Computed values

DFT (LDA) gives an ultrathin sheet of orthorhombic Ge$_{2}$SSe (space group Pmc2$_{1}$, no. 26) (2 layers) a calculated energy band gap of 0.81 eV. In the lab, bulk Ge2SSe (alloy, Pnma) shows a band gap of 1.28 eV (optical absorption). r2SCANh+SOC gives rhombohedral Sc$_{4}$TlIn$_{3}$Se$_{8}$ (space group R-3m, no. 166) a calculated energy band gap of 0.72 eV. HSEsol predicts that a (001) film of TaNb11 (about 15 Å thick, with W for the outermost Nb) has a calculated energy band gap of 0.00 eV. HSE06+D3 gives an ultrathin sheet of monoclinic InSbS (space group C2/m, no. 12) (2 layers) a calculated energy band gap of 2.18 eV. DFT-r2SCAN gives monoclinic Mg$_{5}$VO$_{6}$(010) surface (space group C2/m, no. 12) (4.5 Å film) a calculated energy band gap of 0.00 eV. HSE12s predicts that a film with its surfaces parallel to the (100) planes of Ti$_{2}$NbC (about 10 Å thick (on the ordered crystal's own axes), with Al for the outermost Ti) has a calculated energy band gap of 0.00 eV. DFT-HSE06 gives tetragonal CsTl$_{2}$NbTe$_{4}$ (space group I-42m, no. 121) a calculated energy band gap of 2.29 eV. optB86b-vdW gives orthorhombic NiGe(110) surface (space group Pnma, no. 62) (4.3 Å film) a calculated energy band gap of 0.00 eV. HSE06+D3 gives an ultrathin sheet of triclinic PdSe$_{6}$I$_{2}$ (space group P-1, no. 2) (4 layers) a calculated energy band gap of 1.75 eV. HSEsol predicts that tetragonal Ta$_{2}$NbWC$_{4}$(110) surface (space group P4mm, no. 99) (11.1 Å film) has a calculated energy band gap of 0.00 eV. sX-LDA predicts that tetragonal Rb$_{2}$OsO$_{4}$(101) surface (space group I-42m, no. 121) (15.2 Å film) has a calculated energy band gap of 1.89 eV. HISS gives a (110) film of Pb3SnSe4 (about 12 Å thick ({100} on the underlying cubic axes), with Cd for the outermost Sn) a calculated energy band gap of 1.15 eV. r2SCAN+SOC predicts that La3V2N6 (space group I4/mmm) has a calculated energy band gap of 0.00 eV. DFT-r2SCAN predicts that monoclinic PdAu$_{2}$Sn$_{6}$(100) surface (space group C2/m, no. 12) (15.1 Å film) has a calculated energy band gap of 0.00 eV. DFT-PBEsol gives monoclinic Nb$_{3}$VCu$_{8}$ (space group C2/m, no. 12) (remark: doubtful: it relaxed to a cell whose proportions differ from the given one's by over 8%) a calculated energy band gap of 0.00 eV. HSE12s predicts that tetragonal TaNb$_{3}$Ru$_{4}$ (space group P4/mmm, no. 123) has a calculated energy band gap of 0.00 eV.